DFT results

| Formula | Space group | Case | Method | Remark | Result | measured |
|---|---|---|---|---|---|---|
| YPd2Zn4 | P42/mnm | - | r²SCAN | - | DOS within ~0.4 eV of EF 0.351 states/eV per atom | - |
| orthorhombic AgGaSe2 | - | - | HSE06 | - | cell volume per atom 25 Å3/atom | AgGaSe2 (I-42d): volume 24.42 Å³/atom (diffraction) |
| ZrS3 | P21/m | substitutional Fe on the S site (site 1 of 3), Fe doping level: 2.78% | r²SCAN | - | theoretical widest band gap in the vicinity of the Fermi level 0.683 eV; theoretical E_gap (HOMO-LUMO) 0.683 eV | undoped ZrS3 (monoclinic, P21/m): optical gap 2.17 eV (single crystal, optical transmission) |
| CdZnSeTe | R3m | neutral Se-site vacancy, 28-atom simulation cell | PBEsol | - | theoretical widest band gap in the vicinity of the Fermi level 0.599 eV; theoretical E_gap (HOMO-LUMO) 0.599 eV | - |
| Pb4SnS5 | C2/m | (010) surface, 8.3 Å film | PBEsol | - | surface energy 0.3 J/m^2 | - |
| In3Al2PAs4 | Imm2 | - | HSE06 | - | formation enthalpy -0.5 eV per atom | - |
| RhNi4CuAl6 | Amm2 | neutral Ni-site vacancy (site 1 of 4), relative to the pure elements, supercell of 24 atoms | PBEsol | - | E_form 1.3 eV | - |
| CaLa2SnN | P4/mmm | neutral Sn-site vacancy, 30-atom simulation cell | r²SCAN | - | DOS within ~0.4 eV of EF 0.571 states/eV per atom | - |
| TlCdFBr2 | P21/m | two-dimensional structure, 2-layer | r2SCAN+rVV10 | - | energy of cleavage 0.2 J/m^2 | - |
| Mg3Zn8Sn | P3m1 | neutral Zn-site vacancy (site 2 of 4), relative to the pure elements, supercell of 36 atoms | vdW-DF2 | doubtful: it includes the strain energy of another functional's geometry | E_form -0.6 eV | - |
| SrCa3Zn8 | P3m1 | neutral antisite Sr on the Ca sublattice (next to 3 Ca, 1 Sr and 12 Zn), 36-atom simulation cell | r²SCAN | - | DOS within ~0.4 eV of EF 0.438 states/eV per atom | - |
| YIr4Ga6 | I-42m | (001) slab, film thickness 9.2 Å | PBEsol | - | E_vac − EF 4.7 eV | - |